Task: estimate the PET-OMat-S (machine-learned potential) result for TlMnOSe (P4/nmm) (remark: without LO-TO splitting).
Answer: top optical phonon 377 cm-1

Task: estimate the LDA+SOC result for trigonal Au$_{5}$Cu$_{4}$Bi (#156).
Answer: density of states within about 0.2 eV of the Fermi level 0.377 states/eV per atom

Task: estimate the DFT (PBEsol) result for rhombohedral ordered YTe$_{0.5}$S$_{0.5}$ (#166).
Answer: volume 24.1 Å³/atom

Task: estimate the DFT (r2SCAN) result for hexagonal Ba$_{3}$RhC$_{3}$N$_{3}$ (#176) (external pressure of 8 GPa).
Answer: volume 19.2 Å³/atom

Task: estimate the MS-B86bl result for cubic Co$_{3}$AgAl$_{4}$ (#229).
Answer: net moment 0.31 μB/atom

Q: What does r²SCAN+rVV10 give for CoPd5 (P-6m2) (+0.8% biaxial strain in the (0001) plane)?
A: The volume is 14.4 Å³/atom.

Task: estimate the DFT (PBEsol) result for SrNi2SiGe (I4mm).
Answer: density of states within about 0.2 eV of the Fermi level 0.623 states/eV per atom, shear modulus (Hill average) 46.90 GPa, Young's modulus (Hill average) 118.5 GPa, elastic constant C11 180.2 GPa, elastic constant C12 37.18 GPa and elastic constant C13 57.24 GPa

Q: What does hybrid DFT (HSE06) give for Pb3Zn3Se5Te (P3m1)?
A: The calculated band gap is 1.20 eV.

Task: estimate the DFT (PBEsol) result for monoclinic Y$_{2}$WMoSn$_{2}$C (#8).
Answer: energy of formation -0.39 eV/atom

Task: estimate the DD-r²SCANH result for orthorhombic C$_{2}$H$_{10}$N$_{2}$Se$_{5}$ (#18).
Answer: calculated smallest direct gap 2.352 eV

Q: What does r²SCAN+D4 give for C2H6Zn (P21/c) (at 4 GPa) (remark: doubtful)?
A: The hole mass (harmonic mean over directions) is 1.589 m_e.

Q: What does DFT (PBEsol) give for trigonal Sr$_{3}$Ta$_{2}$HfO$_{9}$ (#164)?
A: The volume is 13.2 Å³/atom.

Task: estimate the DFT (LDA) result for tetragonal CrPt$_{2}$Cu (#123).
Answer: net moment 0.00 μB/atom

Q: What does HSE06+D3 give for InAlSe3 (Cmc21) (+3% biaxial strain in the (010) plane, other dimensions held)?
A: The mean distance to the nearest neighbour is 2.470 Å, the shortest distance from Al to its first shell of neighbours is 2.388 Å and the longest distance from Al to its first shell of neighbours is 2.452 Å.

Q: What does CHGNet 0.3.0 (machine-learned potential) give for rhombohedral YAl$_{3}$B$_{4}$O$_{12}$ (#155) (external pressure of 16 GPa)?
A: The volume is 8.5 Å³/atom.
Measurements on YAl3B4O12 (R32) at ambient pressure find a volume of 9.03 Å³/atom (diffraction).

Q: What does HSE06@PBE give for Rb3SbBr6 (Fm-3m)?
A: The calculated smallest direct gap is 3.593 eV.